Mn2GaAlSn2 (P4mm, #99), in the ferromagnetic phase
functional: PBE
calculated VBM–CBM gap: 0.00 eV

MoMnP2 (P-3m1, #164)
functional: PBE
lattice parameter along the a axis: 3.229 angstrom
unit cell dimension c: 6.006 angstrom
ρ: 6.517 g/cm3
average nearest-neighbor distance: 2.358 angstrom

SiGe7 (Pmm2)
functional: r2SCAN+SOC
remark: doubtful: it includes the strain energy of another functional's geometry
formation energy from the elements: 0.02 eV per atom

ZnHg5S6 (Pm, #6)
functional: Stillinger-Weber (force field)
wavenumber of the lowest-lying optical phonon at the Brillouin zone centre (negative if imaginary): 43.63 cm⁻¹

InGaTe2 (I222), -3% biaxial strain in the (001) plane
functional: PBE
atomic volume: 30.3 A^3/atom

C15 ScAl2
functional: PBE
formation energy from the elements: -0.49 eV per atom
expt.: formation enthalpy = -141.6 kJ/mol (reaction calorimetry)

TiMoN2 (P-6m2, #187), biaxial ε∥ = -3%, (10-10) plane
functional: PET-OMat-S (machine-learned potential)
atomic volume: 9.5 A^3/atom

B2 LaZn, biaxial ε∥ = -3%, (111) plane
functional: r2SCAN
atomic volume: 25.3 A^3/atom
expt.: unstrained LaZn (Pm-3m): volume = 26.37 Å³/atom (diffraction)

Ti3NbC4 (P-43m, #215), uniaxial strain ε = -1% along [110]
functional: SevenNet-l3i5 (machine-learned potential)
atomic volume: 13.5 A^3/atom

wurtzite zinc(II) sulfide
functional: PBE0@PBE
calculated VBM–CBM gap: 3.96 eV
expt.: band gap = 3.91 eV (2H, 2 K, gap at Gamma)

β-ErH2 (Fm-3m)
functional: PBEsol
wavenumber of the lowest-lying optical phonon at the Brillouin zone centre (negative if imaginary): 912.8 cm⁻¹

GST225 (Cm, #8), biaxial ε∥ = +2%, (001) plane
functional: SevenNet-l3i5 (machine-learned potential)
atomic volume: 33.1 A^3/atom

NbMoSSe3 (P3m1, #156)
functional: rev-vdW-DF2
atomic volume: 20.5 A^3/atom

TaNbSb2 (Cm)
functional: PBEsol
remark: doubtful
arithmetic mean of the Voigt and Reuss shear moduli: 67.15 GPa
Hill Young's modulus EH: 174.4 GPa
polycrystalline Poisson's ratio ν (Hill average): 0.298
longitudinal wave speed cL in a polycrystal: 4.743 km/s
S-wave velocity of the polycrystalline material: 2.542 km/s
Debye temperature from elastic wave velocities: 308.0 K

ordered Sc0.5In0.5N (R-3m, #166), biaxial ε∥ = +1%, (0001) plane
functional: PBE
strain component in the direction normal to (0001): -0.522 %

Hf3N2O3 (Cmcm, #63), at 8 GPa
functional: rSCAN
harmonic average of the effective mass of holes over crystal directions: 1.012 mₑ

ZrSnS2Se2 (Cm, #8), biaxial ε∥ = -1.2%, (100) plane
functional: r2SCAN+D3(BJ)
atomic volume: 24.3 A^3/atom

B1 iron monoxide
functional: PBE
magnetization M: 2.00 μB per atom

Hg3Zn3SeTe5 (P3m1, #156)
functional: MACE-MPA-0+D3(BJ) (machine-learned potential)
formation energy from the elements: -0.23 eV per atom

alpha-Sn (Fd-3m)
functional: SevenNet-l3i5 (machine-learned potential)
arithmetic mean of the Voigt and Reuss shear moduli: 5.97 GPa
Hill Young's modulus EH: 16.66 GPa
elastic stiffness coefficient c11: 34.68 GPa
elastic stiffness coefficient c12: 22.81 GPa
elastic stiffness coefficient c44: 5.99 GPa
polycrystalline Poisson's ratio ν (Hill average): 0.396
expt.: C11 = 69 GPa (inelastic neutron scattering), C12 = 29 GPa (diamond), C44 = 36.2 GPa (semiconducting form); Sn (I41/amd): Young's modulus = 55 GPa (polycrystal, rolled), Poisson's ratio = 0.34 (298 K); Sn (tetragonal, I41/amd): shear modulus = 20.4 GPa (polycrystal)

α-titanium (P63/mmc, #194)
functional: PET-OMAD-S (machine-learned potential)
atomic volume: 16.7 A^3/atom
expt.: volume = 17.66 Å³/atom (diffraction)

CaSnNP (R3m, #160)
functional: PET-OMAD-S (machine-learned potential)
atomic volume: 17.1 A^3/atom

Cd3Hg2S3Se2 (R3m, #160), biaxial ε∥ = -1.5%, (0001) plane
functional: PBEsol+D3
atomic volume: 24.9 A^3/atom

manganous oxide (P42/mmc, #131)
functional: LDA
remark: not the ground state
atomic volume: 10.0 A^3/atom
expt.: MnO (Fm-3m): volume = 10.97 Å³/atom (diffraction)

ordered Sn1.5Ge1.5N4 (R3, #146)
functional: PET-OMat-S (machine-learned potential)
remark: without LO-TO splitting
highest optical phonon frequency at Γ: 780 cm⁻¹

Sr2HfZrO6 (P4/mbm, #127), biaxial ε∥ = +1.2%, (001) plane
functional: HSE06@PBE
calculated smallest direct gap: 5.621 eV

β-Y2Si2O7 (C2/m), +1.5% uniaxial strain along [010]
functional: PBE
lattice parameter along the a axis: 6.901 angstrom
cell parameter along the b axis: 9.201 angstrom
unit cell dimension c: 4.751 angstrom
ρ: 3.899 g/cm3
average nearest-neighbor distance: 1.758 angstrom
shortest Y nearest-neighbour distance: 2.266 angstrom
expt.: Y2Si2O7 (C2/m): a = 6.875, b = 8.97, c = 4.721 Å (powder diffraction, on the paper's own axes); unstrained Y2Si2O7 (β, C2/m): density = 4.02 g/cm³ (theoretical (X-ray) density)

HfZr (P-6m2), -1.5% biaxial strain in the (0001) plane
functional: PBEsol
remark: without LO-TO splitting
highest optical phonon frequency at Γ: 139 cm⁻¹

WMo2ReS8 (Pmm2, #25)
functional: GFN1-xTB (tight binding)
remark: doubtful: it relaxed to a cell whose proportions differ from the given one's by over 8%
atomic volume: 17.4 A^3/atom

SnO, sheet, -2% biaxial strain in its plane
functional: PBE
remark: without LO-TO splitting
highest optical phonon frequency at Γ: 523 cm⁻¹

lithium gallium disulfide (R3m, #160)
functional: mBJ
harmonic average of the effective mass of holes over crystal directions: 0.747 mₑ

V2NbN3 (P-6, #174)
functional: PBEsol+SOC
calculated VBM–CBM gap: 0.00 eV